Na2LaBiTe4 (space group P2/m) / mTASK / mean electron effective mass: 0.32 m_e
Sc₂ZrPdPt₂ (space group No. 15), +2% biaxial strain in the (001) plane / r2SCAN meta-GGA / longest distance from Zr to its first shell of neighbours: 2.823 Å / strain normal to the (001) plane: -1.577 %
In₄As₂PSb (space group No. 82) / HSE06 hybrid DFT / density: 5.402 g/cm³ / mean distance to the nearest neighbour: 2.629 Å / lattice constant a: 6.166 Å / lattice constant c: 12.32 Å / mean distance from the In site to its 4 nearest neighbours: 2.671 Å
InPS4 (space group I-4) / SCAN / volume: 24.6 Å³/atom; vs experiment: volume = 23.87 Å³/atom (diffraction)
BaSbO3 (space group C2/m) / r2SCAN meta-GGA (remark: doubtful) / mean electron effective mass: 0.28 m_e
Mg₂Y₂Au₂AgZn (space group No. 115), on the lattice of Mg2Sc2Au2AgZn / HSEsol / density of states within about 0.2 eV of the Fermi level: 0.444 states/eV per atom
MgLaSn₂ (space group No. 123) / MACE-MPA-0 (machine-learned potential) / lowest optical phonon at the zone centre (negative if imaginary): 47.86 cm⁻¹
BeAl2Te3Se (space group P1) / OFR2 / formation energy: -0.57 eV/atom
Pb₂Hg₄STe₅ (space group No. 156) / r2SCAN meta-GGA / volume: 37.0 Å³/atom
In₃Ga (space group No. 139) / DFT-LDA / formation energy: 0.04 eV/atom
In₃Ga₃Sb₂As₂P₂ (space group No. 8) / PET-MAD-S 1.6 (machine-learned potential) / volume: 26.5 Å³/atom
AuCuSb (space group No. 216) / DFT-LDA / formation energy: 0.21 eV/atom
ZrZnSb2 (space group Amm2), on the lattice of ZrAlSb2 / GGA-PBEsol (remark: doubtful) / mean Fermi velocity: 4.972 10⁵ m/s
Sn₂Si₃C₄Ge (space group No. 156), -0.5% uniaxial strain along [11-20] / r2SCAN meta-GGA / mean transverse strain: 0.094 %
Al₄GaP₃Se₃ (space group No. 25) / SCAN+rVV10 / formation energy: -0.79 eV/atom
TiMo2 (space group Cmmm) / HSE06 hybrid DFT / density of states within about 0.2 eV of the Fermi level: 0.934 states/eV per atom
Li2ZnGeSe4 (space group I-42m) / evGW@r²SCAN / theoretical smallest direct gap: 3.188 eV; vs experiment: Li2ZnGeSe4 (monoclinic, Pc): band gap = 1.86 eV
RuNiSi₂ (space group No. 8) / r2SCAN meta-GGA / density of states within about 0.2 eV of the Fermi level: 0.280 states/eV per atom / mean Fermi velocity: 3.392 10⁵ m/s / Drude plasma energy (mean over directions): 2.876 eV / resistivity times mean free path, ρλ (mean over directions): 25.20 10⁻¹⁶ Ω m²
Ga₆P₂As₃Sb (space group No. 115), +2% biaxial strain in the (001) plane / HSE06 hybrid DFT / theoretical band gap: 1.15 eV
AgMnO2 (space group C2/m), -2% biaxial strain in the (100) plane / r2SCAN meta-GGA (remark: not the ground state) / net magnetic moment: 1.00 μB/atom
FrCsAt2 (space group P4/mmm) / GGA-PBEsol / highest zone-centre vibration of the computed cell: 54.56 cm⁻¹ / energy of mixing from FrAt and CsAt in the Pm-3m structure: 0.908 meV/atom
Ge₂Si₃ (space group No. 74) / GGA-PBEsol / volume: 21.0 Å³/atom
HfZr2SiC4 (space group P3m1) / GGA-PBEsol (remark: without LO-TO splitting) / highest zone-center phonon frequency: 750 cm-1
BaSr₂CaSe₄ (space group No. 10) / AM05 / volume: 30.6 Å³/atom